Calculated properties

compound; symmetry; case; theory; atomic volume [A^3/atom]; lab value
MnFe2Co3; P4/mmm; (110)-plane biaxial strain: +2.4%; r2SCAN+rVV10; 11.8; -
B20 RhGe; P2_13; -; HSE; 14.5; RhGe (Pnma): volume = 15.01 Å³/atom (diffraction)